Benchmark for TlCuS (P4/nmm)

### Lattice constant c
| source | value | notes |
|---|---|---|
| r2SCAN+rVV10 | 8.252 Å | calculated |
| lab | 8.123 Å | X-ray diffraction |

### Formation energy
| source | value | notes |
|---|---|---|
| LDA | -0.299 eV/atom | calculated |
| r2SCAN | -0.337 eV/atom | calculated |
| HSE06+D3 | -0.329 eV/atom | calculated |
| r2SCAN+rVV10 | -0.335 eV/atom | calculated |
| rVV10 | -0.295 eV/atom | calculated |
| lab | -88.31 kJ/mol, or -0.3051 eV/atom | formation enthalpy, 298 K, EMF of cells with a Cu+ solid electrolyte |

### Lattice constant a
| source | value | notes |
|---|---|---|
| r2SCAN+rVV10 | 3.855 Å | calculated |
| lab | 3.922 Å | X-ray diffraction |